Computed values

According to r2SCAN, YS2 (yttrium disulfide) (P4/nmm, No. 129) has a cell volume per atom of 19.8 Å3/atom.

At the r2SCAN+rVV10, harmonic level, marcasite FeTe2 (Pnnm) (element: Te) shows a min ω_opt(Γ) (r2SCAN, < 0 if imaginary) of 117 cm^-1, a maximum Γ-point phonon frequency ω_max (r²SCAN, no non-analytic term correction) of 276 cm^-1, a lowest cell-doubling phonon frequency (r2SCAN, negative if imaginary) of 71 cm^-1, a wavenumber of the largest imaginary mode at the r²SCAN level (written as negative, 0 if absent) of 0 cm^-1, a highest phonon frequency calculated with r2SCAN of 314 cm^-1 and a mean vibrational frequency from the r²SCAN functional of 180 cm^-1.

At the r2SCAN+rVV10 level, Li2MgSe2 (P-3m1) shows a density of 3.52 g/cm3, an energy relative to competing phases of 21 meV per atom and a cohesive energy per atom of 3.51 eV/atom.

At the r2SCAN, of the electrons alone level, GaITe (Pnnm, No. 58) shows a birefringence of 0.387 and a real part of the refractive index of 2.585.

At the PET-OMat, Reuss's bound at 300 K (on a structure that the potential relaxed and DFT didn't) level, B2NdRu2 (Fddd, No. 70) shows a MLIP-predicted bulk modulus (Reuss average) at 300 K of 163 GPa.

At the r2SCAN level, ScMoRu2 (Fm-3m) shows an energy relative to competing phases of 107 meV per atom and a density of states at the Fermi energy of 0.70 per eV per atom.

According to r2SCAN, C3In2N6 (R-3c, No. 167) (remark: without LO-TO splitting) has an ω_max(Γ) of 2261 cm^-1.

At the r2SCAN level, MnS (manganese monosulfide) (P63/mmc, No. 194) shows a maximum eigenvalue of the hole effective-mass tensor of 0.62 m₀, a separation ΔE between the top valence band and the next lower band at the hole band edge of 0.00 eV, a smallest splitting between the lowest and next conduction bands near the conduction band minimum of 1.54 eV and a closest approach in energy of the top valence band to the next lower band around the VBM of 0.00 eV.

At the PBEsol level, B20 rhenium monosilicide shows a minimum eigenvalue of the electron-phonon resistivity tensor ρ_e-ph at 300 K of 61.33 μΩ·cm, a maximum-to-minimum directional resistivity ratio of 1.00, a ρ_ph(77 K) from Ziman's resistivity formula of 10.08 μΩ·cm, a temperature coefficient of the phonon-limited resistivity at 300 K of 0.37 % per K, a Drude relaxation time at 300 K of 6.2 fs and a DFT-PBEsol intraband plasma frequency of 3.60 eV.

According to r2SCAN, Ba2CuO4 (I4/mmm, No. 139) has a lowest optical phonon frequency at Γ of 99 cm^-1 and an ω_max(Γ) without LO-TO splitting of 467 cm^-1.

According to r2SCAN, PaS (Fm-3m) has a maximum local magnetic moment of 0.49 Bohr magnetons, a μ_0M_s of 0.20 T, a magnitude of the spin polarization at the Fermi level of 62 % and an energy by which FM order is favored over the best competing order of 8 meV per magnetic atom.

At the r2SCAN+rVV10 level, Au4Sn5 (R3m, No. 160) shows a width of the energy window where the principal components of Re ε differ in sign of 0.00 eV, a CIELAB chroma of 1, a lightness L* of 92, a colour coordinate a* of -1, a CIE 1976 colour parameter b* of 1 and a minimum plasma energy over polarizations of 6.31 eV.

At the PBEsol level, CsPbPd5S2 (P4/mmm, No. 123) shows a cell volume per atom of 19.6 Å3/atom.

At the r2SCAN+rVV10 level, CdLiP2Sc (P3m1, No. 156) (remark: without LO-TO splitting) shows an ω_max(Γ) of 408 cm^-1.

At the HSE06 level, chalcopyrite cadmium silicon diarsenide shows a calculated energy gap of 1.51 eV. Experimentally, CdSiAs2 (I-42d) has a band gap of 1.55 eV.

At the r2SCAN level, Al3BC3 (P63cm, No. 185) shows a calculated energy gap of 2.06 eV.

According to HSE06, ClNbS (R3m, No. 160) has a calculated min. direct gap of 1.63 eV.

At the r2SCAN+rVV10 level, P2Se6SnSr (P21, No. 4) shows a highest piezoelectric coupling k² for thickness-shear vibration of 3.8 %, a maximum effective transverse piezoelectric coefficient e31,f of 0.55 C/m2 and a maximum energy harvesting figure of merit e31,f²/ε of 1.5 GPa.

According to linear response in PBEsol, PdAgBe4 (F-43m) has an electron-phonon interaction constant λ of 0.33.

According to r2SCAN, of the electrons alone, at long wavelengths, Hg3S3SeTl2 (Cc, No. 9) has a birefringence of 0.264 and a real part of the refractive index of 2.963.

According to r2SCAN, averaged at 300 K, ZnTiN2 (Pmc21) has an average hole effective mass of 1.36 m₀.

At the GW (G0W0 from r2SCAN) level, NaLaO2 (sodium lanthanum oxide) (I41/amd, No. 141) shows a calculated energy gap of 5.19 eV.

According to r2SCAN, CaCu5-type Ni5Y has an ω_max(Γ) without LO-TO splitting of 317 cm^-1, a min. optical phonon freq. of 92 cm^-1 and an Y vibrational wavenumber (in phase with its own images) of 136 cm^-1.

According to r2SCAN+rVV10, BaS3 (barium trisulfide) (P-421m, No. 113) has an E_f of -1.32 eV/atom.